Simulation summary

| crystal | space group | measured | theory | calculated energy gap [eV] |
|---|---|---|---|---|
| LaAlO₃ | No. 2 | LaAlO3 (rhombohedral perovskite, R-3c): band gap 5.5 eV (single crystal, 300 K, VUV optical absorption) | r2SCANh | 5.06 |
| Li2NiMn2AlO8 | C2/m | - | r2SCAN+U | 0.64 |